Calculated properties

compound & symmetry & system & theory & remark & result & experiment \\
\hline
trigonal TaCr₂MoCN₃ & P3m1 & - & SevenNet-l3i5 (machine-learned potential) & - & energy of formation -0.3 eV/atom & - \\
Ruddlesden–Popper Sr₃Ru₂O₇ & I4/mmm & ε = -4.5% along [110], all other strain components zero & DFT (PBEsol) & doubtful & net moment 0.1 μB/atom & - \\
trigonal HfMoTiO₆ & P3m1 & - & PW91 & - & theoretical band gap 0.3 eV & - \\
cubic Li₃BaGaTe₄ & P-43m & - & DFT (PBEsol) & - & density 4.182 g/cm³; mean distance to the nearest neighbour 2.797 Å; lattice constant a 6.643 Å; mean distance from the Ba site to its 10 nearest neighbours 3.243 Å & - \\
WMoS₄ & - & 2D sheet & DFT (PBE) & - & electron affinity 4.1 eV & - \\
wurtzite ZnS & P6₃mc & +2.25% strain applied along the [0001] axis & GW (G₀W₀@PBEsol) & - & theoretical smallest direct gap 3.233 eV & unstrained ZnS (P63mc): band gap = 3.87 eV \\
tetragonal Ni & I4/mmm & at p = 8 GPa & DFT (LDA) & - & lattice constant a 2.832 Å; lattice constant c 2.451 Å; density 9.914 g/cm³; mean distance to the nearest neighbour 2.348 Å; shortest distance from Ni to its first shell of neighbours 2.348 Å; longest distance from Ni to its first shell of neighbours 2.451 Å & Ni (α) at ambient pressure: density = 8.9 g/cm³ (293 K) \\
Ga2AsSb & Pmc21 & - & DFT (PBE) & - & volume 27 Å³/atom & - \\
RuCu & P3m1 & - & MACE-MPA-0 (machine-learned potential) & - & elastic constant C44 71.29 GPa; Poisson's ratio (Hill average) 0.319; longitudinal speed of sound in a polycrystal 5.475 km/s; transverse speed of sound in a polycrystal 2.824 km/s; elastic Debye temperature 399.0 K & - \\
wurtzite CdSe & P63mc & -1.5% uniaxial strain along [0001] & MACE-MPA-0 (machine-learned potential) & - & energy relative to the unstrained cell 1.152 meV/atom; uniaxial stress, positive in tension -0.807 GPa & - \\
triclinic CdSnSiGeO₇ & P1 & (001) biaxial strain, ε = +1% & DFT (PBE) & - & longest distance from O to its first shell of neighbours 1.786 Å; strain normal to the (001) plane -1.110 % & - \\
cubic AlLaO₃ & Pm-3m & - & MACE-MPA-0+D3(BJ) (machine-learned potential) & - & volume 11 Å³/atom & volume = 11.11 Å³/atom (diffraction) \\
cubic CrS₂ & Fd-3m & spin-restricted & DFT (PBE) & - & density of states within about 0.4 eV of the Fermi level 0.944 states/eV per atom & - \\
cubic K₄Br₃Cl & Im-3m & - & DFT (LDA) & - & mean electron mass 0.33 m_e & - \\
In2SeS & P63mc & - & PET-OMat-S+D3(BJ) (machine-learned potential) & - & bulk modulus 32 GPa & - \\
TaNb2VO10 & Pm & -2% uniaxial strain along [010] & PET-MAD-S 1.6 (machine-learned potential) & - & energy relative to the unstrained cell 3.649 meV/atom; uniaxial stress, positive in tension -4.280 GPa & - \\
monoclinic W₄S₇Se & Cm & - & WC & - & theoretical smallest direct gap 1.416 eV & - \\
hexagonal WS₂ & P6₃/mmc & ε = +2.4% along [11-20], all other strain components zero & B3PW91 & - & theoretical band gap 1.9 eV & WS2 (layered van der Waals crystal, P63/mmc): band gap = 1.4 eV (300 K, ionic liquid-gated ambipolar transistor transfer curves) \\
tetragonal CuSiP₂ & I-42d & - & DFT (LDA) & - & density of states within about 0.2 eV of the Fermi level 0.551 states/eV per atom & - \\
tetragonal CoNi₂Al₂ & I4/mmm & - & WC & doubtful: it includes the strain energy of another functional's geometry & energy of formation -0.5 eV/atom & - \\
rhombohedral HgZnTe₂ & R3m & - & Stillinger-Weber (force field) & - & volume 31 Å³/atom & - \\
rhombohedral ZnSe & R3m & - & DFT (r2SCAN) & - & theoretical smallest direct gap 1.952 eV & ZnSe (F-43m): band gap = 2.58 eV (298 K) \\
tetragonal TiMoN₂ & P4/mmm & - & DFT (PBEsol) & - & theoretical band gap 0.0 eV & - \\
rhombohedral SrMgOS & R3m & at p = 8 GPa & DFT (PBEsol) & - & mean electron mass 0.33 m_e & - \\
cubic SiSb₂ & Pa-3 & - & DFT (LDA) & - & volume 24 Å³/atom & - \\
orthorhombic Co₅Pd₃Si₂Ge₂ & Pmm2 & - & DFT (PBE) & - & lattice constant a 3.966 Å; lattice constant b 5.258 Å; lattice constant c 7.270 Å; density 8.931 g/cm³; mean distance to the nearest neighbour 2.375 Å; shortest distance from Co to its first shell of neighbours 2.217 Å & - \\
TiWO4 & Cmmm & +2.4% biaxial strain in the (001) plane, other dimensions held & revPBE & - & density of states within about 0.2 eV of the Fermi level 0.658 states/eV per atom & - \\
trigonal Zr₃Se₄Te₂ & P-3m1 & - & PBE+D3(BJ) & - & density of states within about 0.2 eV of the Fermi level 0.241 states/eV per atom & - \\
tetragonal Hg₂SeS & P-4m2 & (100) biaxial strain, ε = -3.6% & DFT (PBE) & - & lowest optical phonon at the zone centre (negative if imaginary) 16.13 cm⁻¹ & - \\
monoclinic In & C2/m & - & LDA (VWN) & doubtful: it includes the strain energy of another functional's geometry & energy relative to the Pm-3m structure -63.04 meV/atom & - \\
rhombohedral Ni₄GeSi₃ & R3 & +1% (0001) biaxial strain, out-of-plane dimension fixed & DFT (PBEsol) & - & theoretical band gap 0.0 eV & - \\
orthorhombic CdZnSeTe & Pmm2 & (100) biaxial strain, ε = -1.6% & SevenNet-l3i5+D3(BJ) (machine-learned potential) & - & lowest optical phonon at the zone centre (negative if imaginary) 36.14 cm⁻¹ & - \\